First-principles data

CaNiO<sub>2</sub> (P4/mmm); r2SCAN-L; spin polarization near E<sub>F</sub>: -56.10 %
Co5Al4Si (P4/mmm); DFT (PBEsol) (remark: doubtful); spin polarization near E<sub>F</sub>: 25.65 %
CeAuGe (P6<sub>3</sub>mc), biaxial ε<sub>∥</sub> = -2.4%, (11-20) plane; DFT-LDA; spin polarization near E<sub>F</sub>: 79.58 %; maximum local spin moment: 0.768 Bohr magnetons; vs experimental value: unstrained CeAuGe (P63mc): ordered moment = 1.1 μB (for Ce, neutron powder diffraction)
BaMoSe<sub>3</sub> (P6<sub>3</sub>/mmc); r2SCAN meta-GGA; spin polarization near E<sub>F</sub>: 67.16 %; maximum local spin moment: 1.404 Bohr magnetons